DFT results

| crystal | symmetry | observed | method | volume per atom [Å³/atom] |
|---|---|---|---|---|
| tetragonal HgLa$_{2}$O$_{2}$S$_{2}$ | P4$_{2}$/nmc, tetragonal | - | HSE | 20.7 |
| hexagonal Nb$_{3}$AsI$_{6}$ | P-6, hexagonal | - | r²SCAN+rVV10 | 34.3 |
| Li3OCl | Pm-3m | - | r²SCAN | 11.4 |
| tetragonal Ag$_{2}$TcSc$_{2}$Li | P4/mmm, tetragonal | - | GGA-PBEsol | 16.9 |
| LiScHf2N4 | I-4m2 | - | GGA-PBEsol | 11.0 |
| CaCo2Si2 | I4/mmm | - | r²SCAN | 14.8 |
| Cs4RbVO4 | I41/a | - | r²SCAN+rVV10 | 48.1 |
| beta-bismuth(I) iodide | - | volume 39.78 Å³/atom (diffraction) | r²SCAN+rVV10 | 40.7 |